According to PET-OMat-S+D3(BJ) (machine-learned potential), anatase titanium(IV) oxide in No. 141 (ε_[110] = +2%, uniaxial) (remark: without LO-TO splitting) has a highest optical phonon frequency at Γ of 613 cm⁻¹. Experimentally, unstrained TiO2 (anatase, I41/amd) has a highest zone-centre phonon of 639 cm⁻¹ (powder, Raman).
At the GFN1-xTB (tight binding) level, monoclinic W₄S₃Se₄Te in No. 8 (uniaxially strained by +1.6% along [010], zero transverse strain) shows a hole effective mass (harmonic mean over directions) of 0.733 m0, a strain energy of 2.711 meV per atom and a uniaxial tensile stress (negative in compression) of 2.900 GPa.
At the PBE level, tetragonal SnCd₇ in No. 123 shows a V/N of 22.7 Å³ per atom.
According to PET-OMat-S+D3(BJ) (machine-learned potential), monoclinic zirconium chloride in No. 13 ((010) biaxial strain, ε = -0.75%) has a strain energy of 0.243 meV per atom and a mean in-plane stress σ∥ (positive = tensile) of -0.197 GPa.
According to PET-MAD-S 1.6 (machine-learned potential), Zr2VN3 in P-6m2 has a Hill shear modulus of 147.5 GPa, a Young's modulus (Voigt–Reuss–Hill average) of 366.2 GPa, a c11 of 435.5 GPa, a c12 of 106.8 GPa, a c13 of 114.2 GPa and a c33 of 607.7 GPa.
According to PBE+U, LaBiV2O7 in Imma has a V/N of 12.8 Å³ per atom.
At the PET-OMat-S (machine-learned potential) level, HfNbO4 in P21212 (remark: without LO-TO splitting) shows a highest optical phonon frequency at Γ of 698 cm⁻¹.
According to PBE, cubic Si₄GeC₃ in No. 215 (-3% biaxial strain parallel to (110), zero out-of-plane strain) has a density of electronic states g(E) within roughly 0.2 eV on either side of the Fermi level of 0.128 states/eV per atom and a mean in-plane stress σ∥ (positive = tensile) of -13.04 GPa.
According to HSE06@PBE, CaCd2ZnO4 in P3m1 has a calculated Eg (direct) of 1.773 eV.
According to PW91, orthorhombic Al₂GaInPAs₃ in No. 38 has a calculated Eg (direct) of 0.536 eV.
At the LAK level, trigonal ReSnSSe₃ in No. 156 ((0001) biaxial strain, ε = -3%) shows a density of electronic states g(E) within roughly 0.2 eV on either side of the Fermi level of 0.597 states/eV per atom.
According to PET-MAD-S 1.6+D3(BJ) (machine-learned potential), BaMoS4 in I41/a has a V/N of 27.7 Å³ per atom.
At the PBE level, rhombohedral Sn₃Ge₄Se₄Te₃ in No. 160 ((0001) biaxial strain, ε = +2.4%) shows a calculated Eg (direct) of 0.179 eV.
According to PBEsol, α-ZrSi in Pnma (-3% biaxial strain in the (001) plane) has a longest center-to-vertex distance in the Si coordination polyhedron of 2.885 angstrom and a strain perpendicular to the (001) plane of 1.600 %.
According to HSE06@PBE, monoclinic ZnCaCd₂Mg₂S₆ in No. 8 has a calculated Eg (direct) of 3.095 eV.
According to PBE+U, monoclinic Mn₆Cs₂O₁₃ in No. 12 has a V/N of 13.3 Å³ per atom.